Computed values

crystal  space group  functional  volume per atom [Å³/atom]  expt.
La3N2Cl3  No. 63  r²SCAN+rVV10  22  -
LaPd5  No. 191  r2SCAN  18  volume 17.97 Å³/atom (diffraction)
HfNb2C3  P-3m1  r2SCAN  12  -
Y3Co3Ru  No. 63  r2SCAN  19  -
NiIn5  No. 51  r2SCAN  22  -
CaV2O6  No. 12  r2SCAN  14  -
P4Se5  No. 33  r²SCAN+D4  29  volume 26.48 Å³/atom (diffraction)
Mn3Al4  No. 71  r2SCAN  14  -
Chevrel-phase SrMo6Se8  -  r2SCAN  22  -
K2Zn3F8  No. 12  r2SCAN  15  -
Bi2MnScO6  No. 15  HSE06  13  -
PbLa2Br2  No. 164  r²SCAN+rVV10  35  -
CeCo4B4  No. 137  r2SCAN  10  volume 10.04 Å³/atom (diffraction)
YBiO3  R3c  r²SCAN+rVV10  16  -
La3Pd4Zn4  No. 71  r2SCAN  20  -
CuRuO4  No. 30  r2SCAN  10  -
Fe5Ni3  Cmmm  r2SCAN  11  -
BiSb3S6  No. 11  r²SCAN+rVV10  25  -
Ca2HfO4  Pbam  r2SCAN  13  -
Bi6MoO12  No. 148  r2SCAN  15  -
LiCrGe2O6  C2/c  r²SCAN+U  11  LiCrGe2O6 (P21/c): volume 10.79 Å³/atom (295 K, diffraction)
KCu2TaSe4  No. 40  r²SCANh  26  volume 25.52 Å³/atom (diffraction)
Sc2Mg  No. 63  r2SCAN  24  -
Lu6Mn23  No. 225  r2SCAN  17  -
BaRhSn  No. 62  r2SCAN  26  -
VCoIr  No. 194  r2SCAN  13  -
TiTaMo  I4mm  r2SCAN  17  -
CuCd2InSe4  No. 8  r2SCAN  27  -
chalcopyrite-type ZnSiP2  -  r²SCAN+rVV10  19  -
FeGeO3 clinopyroxene  No. 15  r²SCAN+U  11  volume 11.41 Å³/atom (diffraction)
ReTc3  No. 194  r2SCAN  14  -
ScMg2Al  No. 47  r2SCAN  21  -